ordered Ga0.5Al0.5As in P3m1 (+2% biaxial strain in the (0001) plane, other dimensions held) was studied in HSE06@PBE, where its calculated band gap equals 1.12 eV.
Y2Ga2AlN5 in R3m was studied in LDA, where its calculated band gap equals 0.32 eV.
PbZnSe2 in P63mc was studied in HSE06@PBE, where its calculated band gap equals 1.21 eV.
corundum-type gallium(III) oxide was studied in PBE0@PBE, where its calculated band gap equals 4.71 eV. Experimentally, it has a band gap of 5.1 eV (α, corundum).
Within PBE0@PBE, Li5AgO2S in P4/mmm (-1.5% uniaxial strain along [100]) is found to have a calculated band gap of 4.26 eV.
BaSnO2 in P4mm (-2.25% biaxial strain in the (001) plane, other dimensions held) was studied in HSE03, where its calculated band gap equals 1.38 eV.
AlSb in F-43m (-1.2% biaxial strain in the (111) plane) was studied in HSE06@PBE, where its calculated band gap equals 1.63 eV. In the lab, unstrained AlSb (F-43m) shows a band gap of 1.6 eV.
Mg2AsCl in P3m1 (+2.4% biaxial strain in the (0001) plane, other dimensions held) was studied in HSE06@PBE, where its calculated band gap equals 2.06 eV.
Ge2SbInS5 in P3m1 was studied in HSE06@PBE, where its calculated band gap equals 1.21 eV.
Within GGA-PBE, ZnFe2HfO6 in R3 is found to have a calculated band gap of 0.82 eV.
Within HSE, NbP (niobium phosphide) in P63/mmc (started as wurtzite) is found to have a calculated band gap of 0.00 eV. Experimentally, NbP (non-centrosymmetric tetragonal, I41md) has a band gap of 0 eV (metallic, no gap).
A sheet of MoZrTaTe6 was studied in WC, where its calculated band gap equals 0.00 eV.